{"compound": "perovskite potassium metatantalate", "method": "revPBE", "compression modulus [GPa]": 178, "measured": "bulk modulus = 230 GPa"}
{"compound": "rock-salt rubidium bromide", "method": "PBE0", "compression modulus [GPa]": 13, "measured": "bulk modulus = 13 GPa (polycrystal, 298 K)"}
{"compound": "pyrochlore Y2Ti2O7", "space_group": "Fd-3m", "method": "vdW-DF-cx", "compression modulus [GPa]": 198, "measured": "bulk modulus = 204 GPa (high-pressure X-ray diffraction)"}
{"compound": "α-calcium metal", "method": "r2SCAN", "compression modulus [GPa]": 18, "measured": "bulk modulus = 18.4 GPa (0 K)"}
{"compound": "Zr2InC MAX phase", "space_group": "P63/mmc, #194", "method": "rVV10", "compression modulus [GPa]": 117, "measured": "bulk modulus = 127 GPa (MAX phase)"}
{"compound": "C15 TaV2", "space_group": "Fd-3m", "method": "BEEF-vdW", "compression modulus [GPa]": 198, "measured": "bulk modulus = 194 GPa (resonant ultrasound spectroscopy)"}
{"compound": "YCu2", "space_group": "Imma, #74", "method": "RPBE", "compression modulus [GPa]": 72}
{"compound": "braunite Mn7SiO12", "method": "LDA", "compression modulus [GPa]": 191}